Calculated properties

Task: estimate the PET-MAD-S 1.6 (machine-learned potential) result for rhombohedral InGa₂Al₂As₅ [R3m].
Answer: elastic stiffness c44 32.16 GPa, Poisson's ratio ν_H in the Hill approximation 0.258, Vickers hardness (empirical model) 5.518 GPa, longitudinal wave velocity of the polycrystalline aggregate 4.866 km/s, aggregate shear-wave velocity V_S 2.778 km/s and θ_D from elastic constants 318.9 K

Task: estimate the SevenNet-0 (machine-learned potential) result for rhombohedral InFeO₃ [R32] (+3% uniaxial strain along [0001]).
Answer: mean atomic volume 12.1 Å^3/atom
Experiment gives unstrained InFeO3 (P63/mmc) a volume of 11.67 Å³/atom (296 K, diffraction).

Task: estimate the r²SCAN result for tetragonal BaAu₂PAs [I4mm].
Answer: calculated band-gap energy 0.00 eV

Task: estimate the GW (G0W0 from PBE) result for tetragonal Mg₃ZnO₄ [P4/mmm] (at 20 GPa).
Answer: calculated direct band gap 6.795 eV

Task: estimate the r2SCAN+rVV10 result for tetragonal ZrWO₅ [I4mm].
Answer: average electron effective mass 0.47 m_e

Q: What does MACE-MPA-0 (machine-learned potential) give for monoclinic HfZr₅N₆ [C2/m]?
A: The mean atomic volume is 12.1 Å^3/atom.

Q: What does GGA-PBEsol give for ScBN2 [R3m] (remark: doubtful: the cell is unstable against strain in DFT)?
A: The elastic stiffness c11 is 122.5 GPa, the elastic stiffness c12 is 217.7 GPa, the elastic stiffness c13 is 124.9 GPa, the elastic stiffness c33 is 522.5 GPa and the elastic stiffness c44 is -192.5 GPa.

Q: What does r²SCAN give for InGaAlP3 [P3m1]?
A: The lowest zone-center optical phonon frequency (negative if imaginary) is 61.09 cm-1.